Computed values

cubic NbCoSn in F-43m / r2SCAN's bands fitted to HSE06's (with spin-orbit coupling) / band gap of the bands used, in HSE06 with spin-orbit coupling: 1.41 eV
rhombohedral Y2ON in R-3m / r2SCAN, from the optical spectrum / plasma energy of the free electrons: 5.82 eV
D024 TiPt3 in P63/mmc / DFT (r2SCAN) / density: 17.44 g/cm³ / energy above competing phases: -65 meV/atom / cohesive energy: 6.33 eV/atom / states at Fermi level: 0.23 per eV per atom
WF6 in Pnma / r2SCAN+rVV10 / volume: 14 Å³ per atom; vs experiment: volume = 14.36 Å³/atom (diffraction)